{"formula": "K2Sr3O4", "sg": "R-3m", "xc": "r2SCAN+rVV10", "density [g/cm³]": 4.03, "energy above competing phases [meV/atom]": 67, "cohesive energy [eV/atom]": 4.49}
{"formula": "Ta2W2Co2PbSn", "sg": "I4/mmm", "xc": "DFT-r2SCAN", "calculated band gap [eV]": 0.00}
{"formula": "LuAu3O6", "sg": "P-3m1", "xc": "DFT-r2SCAN", "volume [Å³/atom]": 14.3}
{"formula": "Pt3Sn", "sg": "P-6m2", "xc": "DFT-r2SCAN", "volume [Å³/atom]": 16.3, "expt.": "Pt3Sn (Pm-3m): volume = 16.00 Å³/atom (diffraction)"}
{"formula": "TiW2Au", "sg": "P4/nmm", "xc": "DFT-r2SCAN", "remark": "the magnetic order is undecided", "net magnetic moment [μB/atom]": 0.18}
{"formula": "CaCoSi2", "sg": "R-3m", "xc": "DFT-r2SCAN", "shear modulus [GPa]": 56, "Young's modulus [GPa]": 140}
{"formula": "(001)-oriented Sm3Sc(HO2)(SeO4)4(OH)3·4H2O surface", "sg": "P1", "xc": "r2SCAN+rVV10", "surface energy [J/m2]": 0.30}
{"formula": "Ra2ZrTaO6", "sg": "P63/mmc", "xc": "DFT-r2SCAN", "formation energy [eV/atom]": -3.27}
{"formula": "IrBe", "sg": "Pm-3m", "xc": "DFT-r2SCAN", "volume [Å³/atom]": 10.8}
{"formula": "Cu5Hg2BeGe2Te10", "sg": "I-42m", "case": "no spin", "xc": "DFT-r2SCAN", "density [g/cm³]": 6.45, "cohesive energy [eV/atom]": 2.88, "states at Fermi level [per eV per atom]": 0.214}
{"formula": "GeOsSe", "sg": "Pmn21", "xc": "DD-RSH-CAM with spin-orbit coupling", "calculated band gap [eV]": 0.88}
{"formula": "Cs12O3Te2", "sg": "P21/m", "xc": "r2SCAN+rVV10", "volume [Å³/atom]": 49.2}
{"formula": "Li2AgAuGa4O8", "sg": "P2/m", "xc": "DFT-r2SCAN", "net magnetic moment [μB/atom]": 0.00}
{"formula": "Ag4CdO5", "sg": "I4/m", "xc": "DFT-r2SCAN", "shear modulus [GPa]": 13, "Young's modulus [GPa]": 39}
{"formula": "ZrPtAu2", "sg": "Pmmn", "case": "(001) surface", "xc": "DFT-r2SCAN", "work function [eV]": 4.72}
{"formula": "zinc chromate(VI)", "sg": "I-4", "xc": "DFT-HSE06", "calculated least direct gap [eV]": 4.06}